When S (sulphur) [P3₁21] is calculated with MS2, the atomic volume is 30.2 Å³ per atom. When S (Fddd) is measured, the volume is 26.15 Å³/atom (293 K, diffraction).
We ran PBE+U on Eu2Co15Ga2 [R-3m] and found that its largest local spin magnetic moment μ_spin is 6.720 μ_B.
When scandium indium nitride (Sc₂InN₃) [Immm] (-2.4% uniaxial deformation along [100]) is calculated with DFT-HSE06, the calculated E_g^dir is 2.820 eV.
When zincblende cadmium(II) sulfide (+1.5% uniaxial deformation along [001]) is calculated with DFT-r2SCAN, the calculated E_g is 1.50 eV. As measured, unstrained CdS (sphalerite, F-43m) has a band gap of 2.42 eV (298 K).
We ran GFN1-xTB (tight binding) on zirconium molybdenum sulfide (ZrMo₃S₈) [Pmm2] ((010) biaxial strain, ε = -1.2%) (remark: doubtful: it relaxed to a cell whose proportions differ from the given one's by over 8%) and found that its calculated E_g^dir is 0.115 eV.
When ordered Sn₀.₅Si₂Ge₁.₅C [Cm] is calculated with DFT-PBE, the unit-cell edge length a is 12.38 Å, the lattice parameter b is 3.588 Å, the cell length c is 8.972 Å, the theoretical density is 4.510 g/cm³, the mean nearest-neighbor separation is 2.104 Å and the lattice angle β of the conventional cell is 119.1 degrees.
When CsCl-type CsAu [Pm-3m] (+2.4% uniaxial strain along [001]) is calculated with HSE06@PBE, the calculated E_g^dir is 1.963 eV.
When β-zirconium nitride chloride (4.5 GPa) is calculated with PBE+D3(BJ), the unit-cell edge length a is 3.565 Å, the cell length c is 26.18 Å, the theoretical density is 4.864 g/cm³, the mean nearest-neighbor separation is 2.311 Å, the minimum first-shell distance around N is 2.108 Å and the distance from nitrogen to the furthest atom in its first coordination sphere is 2.165 Å. As measured, ZrNCl (R-3m) at ambient pressure has a = 3.605, c = 27.672 Å (single crystal, single-crystal X-ray diffraction).
We ran rev-vdW-DF2 on HfCl4 [P2/c] and found that its atomic volume is 26.6 Å³ per atom. As measured, it has a volume of 27.35 Å³/atom (diffraction).
When Al2Sc3N5 [Immm] is calculated with DFT-PBE (remark: doubtful), the CBM effective mass is 0.35 m_e.
When gallium aluminum antimonide (Ga₂AlSb₃) [I4̄m2] is calculated with DFT-PBE, the atomic volume is 30.0 Å³ per atom.
We ran DFT-PBE on cubic barium titanium oxide [Pm3̄m] (remark: doubtful: the differences between the cells may be largely numerical noise or rounding) and found that its harmonic mean of the directional hole effective masses is 1.134 m_e.
We ran PBE+U on barium yttrium manganese oxide (BaY₂Mn₂O₇) [I4/mmm] and found that its atomic volume is 12.9 Å³ per atom.
When Co2OTe [P3m1] is calculated with DFT-PBE, the total magnetic moment per atom is 0.69 μB/atom.
When Al2PSb [P3m1] (-2% uniaxial strain along [11-20]) is calculated with DFT-PBEsol, the minimum optical phonon frequency ω_min at the Γ point (imaginary modes negative) is 58.95 1/cm.
We ran GW (G₀W₀@PBEsol) on ordered Si₀.₅Ge₀.₅O₂ [Cmmm] and found that its calculated E_g is 5.57 eV.
We ran optB88-vdW on 2H-WSe2 [P63/mmc] and found that its atomic volume is 21.5 Å³ per atom. In experiments on WSe2 (P63/mmc), the volume is 20.26 Å³/atom (diffraction).
We ran optB88-vdW on Ta₂NbSe₂Te₄ [Cm] (+0.75% uniaxial deformation along [001]) and found that its electronic DOS in a window of about ±0.2 eV centered on the Fermi energy is 0.428 states/eV per atom, its strain energy E_s is 0.140 meV per atom and its uniaxial stress (+ tensile, − compressive) is 0.242 GPa.
When 1T-tin(IV) selenide [P3̄m1] is calculated with TASK, the harmonic mean of the directional hole effective masses is 0.941 m_e.
When ordered SnGe₁.₅Si₀.₅N₄ [C2/m] (-0.8% uniaxial deformation along [100]) is calculated with MACE-MPA-0 (machine-learned potential), the strain energy E_s is 0.672 meV per atom and the uniaxial stress (+ tensile, − compressive) is -2.454 GPa.
We ran MACE-MPA-0 (machine-learned potential) on intermetallic Ag₂Cu₃AuSn₂ [Pm] and found that its atomic volume is 17.0 Å³ per atom.
When hafnium niobium titanium oxide (Hf₂NbTiO₈) [P4̄2m] (-0.8% uniaxial deformation along [001]) is calculated with DFT-PBE, the atomic volume is 10.8 Å³ per atom.
When rhombohedral indium sesquioxide is calculated with PW91 (remark: without LO-TO splitting), the ω_max(Γ) is 569 1/cm. In experiments on it, the highest zone-centre phonon is 590 cm⁻¹ (the highest Raman-active mode, of Eg symmetry, at room temperature, by Raman scattering, on a powder).
When LaScHf2O7 [C2] (+1.6% uniaxial strain along [010]) is calculated with DFT-PBEsol, the atomic volume is 15.6 Å³ per atom.